{"formula": "AlSiCN", "sg": "P3m1, trigonal", "xc": "PBEsol", "atomic volume [A^3/atom]": 10}
{"formula": "Sc2TaC2", "sg": "C2/c", "xc": "MACE-MPA-0 (machine-learned potential)", "atomic volume [A^3/atom]": 14}
{"formula": "Pt₂SO", "sg": "Fmmm, orthorhombic", "xc": "PBEsol", "atomic volume [A^3/atom]": 15}
{"formula": "MgGa2SnAs4", "sg": "I-42m", "xc": "PBEsol", "atomic volume [A^3/atom]": 25}
{"formula": "CdGdNiGe2", "sg": "F222", "xc": "HSE06", "atomic volume [A^3/atom]": 19}
{"formula": "PtRuHfSc", "sg": "F4̄3m, cubic", "xc": "PBEsol", "atomic volume [A^3/atom]": 17}
{"formula": "GaAl4Sb5", "sg": "I-4m2", "xc": "MACE-MPA-0 (machine-learned potential)", "atomic volume [A^3/atom]": 30}
{"formula": "WPt2Cu", "sg": "P4/mmm", "case": "-0.75% biaxial strain in the (100) plane", "xc": "EAM (force field)", "atomic volume [A^3/atom]": 15}
{"formula": "MnHfGe", "sg": "P6̄2m, hexagonal", "xc": "PBEsol", "atomic volume [A^3/atom]": 15}
{"formula": "AlB2P3", "sg": "P3m1", "case": "-0.75% uniaxial strain along [0001]", "xc": "OFR2", "atomic volume [A^3/atom]": 14}
{"formula": "AlAu", "sg": "P2₁3, cubic", "xc": "LDA", "atomic volume [A^3/atom]": 16}
{"formula": "Ta2W2Ag", "sg": "I4/mmm", "xc": "vdW-DF2", "remark": "doubtful: it relaxed to a cell whose proportions differ from the given one's by over 8%", "atomic volume [A^3/atom]": 19}
{"formula": "HgNa₃F₆", "sg": "R3, rhombohedral", "case": "under an applied pressure of 12 GPa", "xc": "PBEsol", "atomic volume [A^3/atom]": 12}
{"formula": "Zn₂Cd₃Se₂Te₃", "sg": "Imm2, orthorhombic", "case": "(010) biaxial strain, ε = +1%", "xc": "PET-OMat-S (machine-learned potential)", "atomic volume [A^3/atom]": 31}
{"formula": "IrAgCs₂Cl₆", "sg": "P3̄m1, trigonal", "xc": "r2SCAN", "atomic volume [A^3/atom]": 30}
{"formula": "Al₂Ga₂SrBa", "sg": "P4mm, tetragonal", "xc": "PBEsol", "atomic volume [A^3/atom]": 26}
{"formula": "Y2Mn4SnSi3", "sg": "Amm2", "xc": "PBEsol", "atomic volume [A^3/atom]": 16}
{"formula": "Cu₇Si", "sg": "Fm3̄m, cubic", "case": "-1% [110] uniaxial strain", "xc": "r2SCAN", "atomic volume [A^3/atom]": 11}
{"formula": "MoHf₂", "sg": "C2/m, monoclinic", "xc": "vdW-DF-cx", "atomic volume [A^3/atom]": 19}
{"formula": "BiCdAg", "sg": "C2/m, monoclinic", "xc": "HSE06", "atomic volume [A^3/atom]": 26}
{"formula": "arsenic monoselenide", "sg": "R3̄m, rhombohedral", "xc": "optB88-vdW", "atomic volume [A^3/atom]": 23, "measured": "AsSe (P21/c): volume = 26.63 Å³/atom (diffraction)"}
{"formula": "Re3Si4", "sg": "I4/mmm", "case": "at 4 GPa", "xc": "r2SCAN", "atomic volume [A^3/atom]": 13}
{"formula": "CdMgRb₂F₆", "sg": "Fm3̄m, cubic", "xc": "vdW-DF-C09", "atomic volume [A^3/atom]": 15}
{"formula": "AgAuAl2Se4", "sg": "I-4", "xc": "HISS+SOC", "atomic volume [A^3/atom]": 24}
{"formula": "IrLiS₂", "sg": "P3m1, trigonal", "xc": "r2SCAN", "atomic volume [A^3/atom]": 17}
{"formula": "Be₃Fe", "sg": "P4/mmm, tetragonal", "case": "+1.6% [110] uniaxial strain", "xc": "rev-vdW-DF2", "remark": "not the ground state", "atomic volume [A^3/atom]": 8}
{"formula": "Ru₄MoSc₃", "sg": "P4/mmm, tetragonal", "xc": "SOGGA", "atomic volume [A^3/atom]": 15}
{"formula": "Ga₄InCuO₈", "sg": "F4̄3m, cubic", "xc": "r2SCAN", "atomic volume [A^3/atom]": 11}
{"formula": "Zn₂LaCaAs₂", "sg": "P3̄m1, trigonal", "xc": "PET-OMat-S (machine-learned potential)", "atomic volume [A^3/atom]": 23}
{"formula": "rubidium silanide", "sg": "P2₁/m, monoclinic", "xc": "HSE06", "atomic volume [A^3/atom]": 19}
{"formula": "Al₃InAsP₃", "sg": "Amm2, orthorhombic", "xc": "PBEsol+SOC", "atomic volume [A^3/atom]": 22}
{"formula": "SiH3Br", "sg": "Cmc21", "case": "at 4 GPa", "xc": "HSE06+D3", "atomic volume [A^3/atom]": 14}